With GW (G0W0@PBE), we obtain for wurtzite aluminum arsenide a theoretical bandgap of 2.37 eV. As measured, AlAs (F-43m) has a band gap of 2.16 eV.